DFT-PBEsol run on SnSTe (space group F-43m) (remark: without LO-TO splitting) finished: maximum zone-center phonon frequency (no LO-TO splitting) = 290 cm-1
SevenNet-0 (machine-learned potential) run on CoTiCrSi (space group F-43m), in the unit cell of CrMnCoSi (remark: without LO-TO splitting) finished: maximum zone-center phonon frequency (no LO-TO splitting) = 335 cm-1
rVV10 run on Ga2Au2S3Se (space group P3m1), at p = 3 GPa (remark: without LO-TO splitting) finished: maximum zone-center phonon frequency (no LO-TO splitting) = 317 cm-1
DFT-r2SCAN run on InRh2Fe (space group P4/mmm), at p = 12 GPa (remark: without LO-TO splitting) finished: maximum zone-center phonon frequency (no LO-TO splitting) = 268 cm-1
r2SCAN+D3(BJ) run on HfSnSe3Te (space group P3m1) (remark: without LO-TO splitting) finished: maximum zone-center phonon frequency (no LO-TO splitting) = 254 cm-1
DFT-r2SCAN run on GaAuSe2 (space group P42/m), (110) plane strained biaxially by +2% (remark: without LO-TO splitting) finished: maximum zone-center phonon frequency (no LO-TO splitting) = 279 cm-1
DFT-r2SCAN run on Al6Cu2RhPt3 (space group I4mm), (001) plane strained biaxially by +2% (remark: without LO-TO splitting) finished: maximum zone-center phonon frequency (no LO-TO splitting) = 349 cm-1
optPBE-vdW run on w-boron nitride (remark: without LO-TO splitting) finished: maximum zone-center phonon frequency (no LO-TO splitting) = 1113 cm-1; vs expt.: BN (hexagonal, P63/mmc): highest zone-centre phonon = 1370 cm⁻¹ (Lorentz oscillator parameters from literature infrared data)
DFT-PBEsol run on CuCaAs (space group P63/mmc) (remark: without LO-TO splitting) finished: maximum zone-center phonon frequency (no LO-TO splitting) = 244 cm-1
DFT-PBEsol run on YCu3P (space group I4mm) (remark: without LO-TO splitting) finished: maximum zone-center phonon frequency (no LO-TO splitting) = 355 cm-1
PET-OMat-S (machine-learned potential) run on AlMoB4 (space group P6/mmm), uniaxial strain ∥ [1-100]: -0.8% (remark: without LO-TO splitting) finished: maximum zone-center phonon frequency (no LO-TO splitting) = 968 cm-1
rVV10 run on In2Se2S (space group Cm) (remark: without LO-TO splitting) finished: maximum zone-center phonon frequency (no LO-TO splitting) = 277 cm-1